PBE run on Tl2As2SnS6 [P-3, #147] (remark: doubtful) finished: static permittivity = 18.8
PBEsol run on Ag2GaAlO4 [P-3m1, #164] finished: static permittivity = 11.0
r²SCAN+D4 run on wurtzite InP [P63mc] (remark: doubtful) finished: static permittivity = 12.0 [experimental value: InP (F-43m): static permittivity 12.1 (298 K, at 1 MHz)]
PBE run on MgSiN2 [P3m1, #156] finished: static permittivity = 9.6 [experimental value: MgSiN2 (Pna21): static permittivity 10 (powder)]
PBEsol run on Na3OCl [Pm-3m], -1% biaxial strain in the (111) plane finished: static permittivity = 14.9
PBEsol run on 3C-GeC, -1.5% equibiaxial strain in (110) finished: static permittivity = 10.8
PBEsol run on wurtzite GaN [P63mc] finished: static permittivity = 10.5 [experimental value: static permittivity 8.9 (wurtzite, 298 K)]
PBE+D3(BJ) run on rhombohedral SbI3, at 2 gigapascals finished: static permittivity = 18.0 [experimental value: SbI3 (R-3) at ambient pressure: static permittivity 9.1 (293 K, at 375 MHz)]
PBE+D3(BJ) run on cubic Rb2S, at 1 gigapascals finished: static permittivity = 5.7
PBE run on β-NaS [P63/mmc], +1% uniaxial strain along [0001] (remark: doubtful) finished: static permittivity = 8.2
PBEsol run on MgZnSe2 [R3m] finished: static permittivity = 8.8
PBE run on HfSiC2 [P3m1], -1.5% biaxial strain in the (11-20) plane (remark: doubtful) finished: static permittivity = 18.7